Calculated properties

niobium monosulfide (P-6m2) | MACE-MPA-0 (machine-learned potential) (remark: without LO-TO splitting) | highest zone-center phonon frequency 237 cm⁻¹
Zn4SSe3 (P3m1), -0.5% biaxial strain in the (0001) plane | Stillinger-Weber (force field) | volume 22 Å³ per atom
Ag4Si (Im-3m) | PET-MAD-S 1.6 (machine-learned potential) | shear modulus (Hill average) 34.53 GPa | Young's modulus (Hill average) 89.49 GPa | elastic constant C11 115.6 GPa | elastic constant C12 51.86 GPa | elastic constant C44 36.43 GPa | Poisson's ratio (Hill average) 0.296
NbTa2 (Fd-3m) | DFT-PBEsol | Drude plasma energy (mean over directions) 3.671 eV | resistivity times mean free path, ρλ (mean over directions) 11.17 10⁻¹⁶ Ω m² | Poisson's ratio (Hill average) 0.373 | longitudinal speed of sound in a polycrystal 4.432 km/s | transverse speed of sound in a polycrystal 1.992 km/s | elastic Debye temperature 253.2 K
magnesium silicon nitride (I-42d), lattice parameters set to CdSiN2 values | DFT-PBEsol | static dielectric constant 11 [observed: unstrained MgSiN2 (Pna21): static permittivity = 9.5 (powder)]
CoNb4RuTa4 (Cmmm) | DFT-PBEsol (remark: doubtful: it relaxed to a cell whose proportions differ from the given one's by over 8%) | bulk modulus 216 GPa
HfNi4 (I4/m) | DFT-PBEsol | calculated band gap 0.0 eV
CrPbRu2 (R-3m) | DFT-HSE06 | formation energy 0.1 eV per atom